DFT results

According to PBE+D3(BJ), a sheet of W2S3Se [Pm] (1 layer) has a mean nearest-neighbour distance of 2.429 angstrom, a thickness excluding van der Waals radii of 3.312 angstrom, an a-axis lattice constant of 3.190 angstrom and a b-axis lattice constant of 5.520 angstrom.
At the DFT (LDA) level, a sheet of BN [P-6m2] (1 layer) shows a computed band gap Eg of 4.5 eV. When BN (P-6m2) is measured, the optical gap is 5.83 eV (film, 1 layer, UV-vis absorption).
At the DFT-PBE level, the Au2Ag(11-20) surface [P-3m1] (thickness t = 7.2 Å) (remark: doubtful: it includes the strain energy of another functional's geometry) shows a specific surface energy of 0.9 J/m^2.
At the MACE-MPA-0 (machine-learned potential) level, Pb5SeTe4 [R-3m] shows a G_VRH of 20.83 GPa, an E_VRH of 53.11 GPa, an elastic stiffness constant C11 of 65.55 GPa, an elastic stiffness constant C12 of 22.14 GPa, an elastic stiffness constant C13 of 30.38 GPa and an elastic stiffness constant C33 of 57.50 GPa.
According to DFT-PBE, the (11-20) surface of Cd5STe4 [R3m] (4.5 Å film) has a computed min. direct gap of 2.262 eV.
According to rSCAN, a 2D form of CdPO3 has an ionisation energy of 8.1 eV.
At the PBE+D3(BJ) level, a neutral tellurium vacancy (V_Te) in HfSeTe [P3m1] (supercell size: 27 atoms) shows a mean radial shift ⟨Δr⟩ of the defect's first neighbours (negative if inward) of 0.282 angstrom and a maximum atomic displacement in the host lattice of 0.287 angstrom.
According to DFT-PBEsol, Ca4InAuN2 [Amm2] has an average nearest-neighbor distance around In (CN = 13) of 3.385 angstrom.
At the r2SCAN+rVV10 level, the (0001) surface of Ni3S2 [R32] (9.3 Å film) shows a WF of 5.4 eV.
At the DFT-PBEsol level, Ga3AlO6 [R3] shows an elastic stiffness constant C44 of 92.17 GPa, a polycrystalline Poisson's ratio ν (Hill average) of 0.295, a polycrystalline longitudinal elastic wave velocity vl of 7.921 km/s, an isotropic aggregate VS of 4.273 km/s and a Debye temperature from elastic constants of 672.6 K.
At the DFT-PBEsol level, the MgCd3S4(010) surface [P21/m] (thickness t = 3.8 Å) shows an ionisation energy of 5.5 eV.
According to DFT (r2SCAN), a neutral Pt vacancy in L10 PdPt [P4/mmm] (32-atom cell, Pd-rich) (remark: doubtful: it includes the strain energy of another functional's geometry) has a formation energy E_f of 1.4 eV.
At the hybrid DFT (HSE06) level, the lonsdaleite germanium(10-10) surface (film thickness: 10.4 Å, termination: H) shows an ionisation energy of 4.7 eV.
At the DFT (LDA) level, CdZrS3 [R-3c] shows a ΔEf of -1.2 eV per atom.
According to DFT-PBE, the ScInN2(110) surface [P4/mmm] (thickness t = 4.6 Å) has a mean nearest-neighbour distance of 2.200 angstrom, a separation of the film's two opposite outermost atomic planes of 2.398 angstrom and a shortest interatomic distance of 2.101 angstrom.
According to DFT-PBE, a neutral lithium vacancy (V_Li) in RbLi6BiO6 [R-3m] (supercell size: 28 atoms) has a mean radial shift ⟨Δr⟩ of the defect's first neighbours (negative if inward) of 0.126 angstrom and a maximum atomic displacement in the host lattice of 0.183 angstrom.
According to DFT-PBE, a neutral O vacancy (site 2 of 4) in BaSrTi2O6 [Cm] (30-atom cell) has a computed largest energy gap near the Fermi level of 2.094 eV and a computed occupied-unoccupied gap of 0.000 eV. In experiments on Ba0.5Sr0.5TiO3 (alloy, Pm-3m), the optical gap is 3.2 eV (film, spin-coated at 8000 rpm on Si, annealed at 850 C, Tauc plot from reflectance).
According to PBE+D3(BJ), BiInSe2Te [R3m] has a V/N of 28 Å³/atom.
At the DFT-PBEsol level, Li2BaGa2 [I4/mmm] shows a V/N of 23 Å³/atom.
At the SevenNet-l3i5 (machine-learned potential) level, a substitutional bismuth impurity (Bi_Sb) in rhombohedral antimony [R-3m] (site fraction 1/32) shows a substitution energy E_sub of 0.0 eV.
At the DFT-PBEsol level, a sheet of MnGeCl6 [R3] (1 layer) shows an ionisation energy of 6.2 eV.
At the PET-MAD-S 1.6 (machine-learned potential) level, the Mg2Cd2HgS5(11-20) surface [R3m] (thickness t = 4.1 Å) shows a specific surface energy of 0.4 J/m^2.
At the HSE03 level, a sheet of Tl4H3F (remark: doubtful: it includes the strain energy of another functional's geometry) shows a mixing energy relative to isostructural TlF and TlH sheets of 0.821 meV per atom.
According to DFT-PBE, substitutional titanium on the magnesium site (Ti_Mg) in C15b MgCu4Sn (site fraction 1/4) has a substitution energy E_sub of 0.5 eV.
At the r2SCAN+D3(BJ) level, Sn2S3Se [P3m1] shows an a-axis lattice constant of 3.700 angstrom and a c of 12.06 angstrom.
According to PET-MAD-S 1.6 (machine-learned potential), NaSi2N3 [Cmc21] has a V/N of 11 Å³/atom. In experiments on NaSi2N3 (Cmc21), the volume is 10.59 Å³/atom (293 K, diffraction).
According to DFT-PBEsol, P substituting for S (site 2 of 3) in a sheet of W2MoS3Se3 (1 in 9) (remark: doubtful: the moment doesn't fit the electron count, so bands are partly filled on this k-mesh) has a total magnetization of the cell of 0.556 μB and a largest atomic spin magnetic moment of 0.078 μB.
At the DFT-PBE level, In substituting for Ni (site 1 of 2) in FeNi5Ga2N2 [I4/mmm] (10% In) shows an a-axis lattice constant of 5.530 angstrom, a c of 7.572 angstrom, a ⟨dNN⟩ (dopant site, 2-fold coordination) of 2.442 angstrom and a volume change per atom of 6.239 %.
At the DFT-PBEsol level, the (110) surface of zinc-blende GaAs [F-43m] (10.1 Å film) shows a specific surface energy of 0.7 J/m^2. In the lab, it shows a surface energy of 0.73 J/m² (single crystal, (110) face, indentation bend fracture).
According to DFT (r2SCAN), a 2D form of HfPtSe3Te (remark: doubtful) has a D(E) averaged from about 0.4 eV below to about 0.4 eV above EF of 0.140 states/eV per atom.
According to PBE0@PBE, a 2D form of CdI2-type germanium diiodide (1 layer thick) has an ionisation energy of 6.7 eV.
According to DFT-PBEsol, a neutral In-on-Na antisite in Na3AgIn2 [Fd-3m] (24-atom cell) (remark: doubtful: the average over energy may be far from the value at the Fermi level itself, and can even change the other way) has a D(E) averaged from about 0.4 eV below to about 0.4 eV above EF of 0.356 states/eV per atom.